LiRh4As2 [R-3m] / r²SCAN+rVV10 / volume: 13.7 Å³/atom
HfNi2IrB2 [P6222] / DFT (r2SCAN) / volume: 10.8 Å³/atom
BaVO3 [I4/mcm] / r²SCAN+U / volume: 12.4 Å³/atom
BaP6Te [P21/m] / DFT (r2SCAN) / volume: 30.5 Å³/atom
Cs2PbSn [Pnn2] / r²SCAN+rVV10 / volume: 49.3 Å³/atom
Eu2Sc2O5 [Ima2] / DFT (r2SCAN) / volume: 14.6 Å³/atom
Fe4F13 [Cm] / PBE+U / volume: 13.9 Å³/atom
CeMg8Zn [C2/m] / DFT (r2SCAN) / volume: 22.4 Å³/atom
Gd2MgGe2H [P4/mbm] / DFT (r2SCAN) / volume: 18.7 Å³/atom
PrNi4Cd [F-43m] / DFT (r2SCAN) / volume: 14.8 Å³/atom
CoTiAs2O6 [P42/n] / r²SCAN+U / volume: 17.3 Å³/atom
Sr2Gd3Mg4 [I4/mmm] / DFT (PBE) / volume: 32.5 Å³/atom
PbFe2(AsO4)2(OH)2 [C2/m] / r²SCAN+U / volume: 11.6 Å³/atom [measured: volume 11.50 Å³/atom (diffraction)]
delafossite AgInO2 [R-3m] / hybrid DFT (HSE06) / volume: 14.8 Å³/atom [measured: volume 14.63 Å³/atom (diffraction)]
CrAsS4 [P2/m] / DFT (PBE) / volume: 22.9 Å³/atom
KMnO4 [R3m], no spin / DFT (r2SCAN) / volume: 16.8 Å³/atom [measured: KMnO4 (Pnma): volume 16.20 Å³/atom (diffraction)]
MgIO4(IO3) [C2] / DFT (r2SCAN) / volume: 13.9 Å³/atom
SrOs4Si4 [P42/nmc] / DFT (r2SCAN) / volume: 16.0 Å³/atom
Ti2FeGa8 [P4/mmm] / DFT (r2SCAN) / volume: 15.3 Å³/atom
TaRe [Fd-3m] / DFT (r2SCAN) / volume: 16.1 Å³/atom
Si3As4S12 [P23] / DFT (r2SCAN) / volume: 35.9 Å³/atom
Ba3WO6 [R-3c] / DFT (r2SCAN) / volume: 18.0 Å³/atom
ThSnOSe2 [P4/nmm] / r²SCAN+rVV10 / volume: 22.3 Å³/atom
MgBeI4 [P-42c] / r²SCAN+rVV10 / volume: 36.5 Å³/atom
L21 Ni2MnSb / r²SCAN+rVV10 / volume: 13.5 Å³/atom [measured: volume 13.50 Å³/atom (diffraction)]
Ti3Mn2Si3 [Cmcm] / DFT (r2SCAN) / volume: 14.4 Å³/atom
BaMg2As2 [I4/mmm] / hybrid DFT (HSE06) / volume: 25.8 Å³/atom
AuPb3 [I-42m] / DFT (r2SCAN) / volume: 27.5 Å³/atom [measured: volume 26.27 Å³/atom (diffraction)]
LiCrF4 [P21/c] / r²SCAN+U / volume: 10.5 Å³/atom
orthorhombic CsPbBr3 [Pnma] / r²SCAN+rVV10 / volume: 38.8 Å³/atom [measured: volume 39.66 Å³/atom (293 K, diffraction)]
Cs2AgFeF6 [Fm-3m] / DFT (PBE) / volume: 18.3 Å³/atom
Li2BeP4O12 [P-421c] / hybrid DFT (HSE06) / volume: 11.7 Å³/atom